Experimentally, H2MnO2 (P-3m1) has an ordered moment of 4.95 μB (powder, for Mn, low-temperature magnetic structure determination). According to HSE06 hybrid DFT, H₂MnO₂ (C2/m) has a computed largest energy gap near the Fermi level of 3.157 eV, a computed energy of the lowest unoccupied state relative to the highest occupied state of 3.157 eV and a largest single-site spin moment (m_max) of 4.602 μB.
At the HSE06@PBE level, MgCdSn2O6 (R3) shows a computed largest energy gap near the Fermi level of 3.096 eV and a computed energy of the lowest unoccupied state relative to the highest occupied state of 3.096 eV.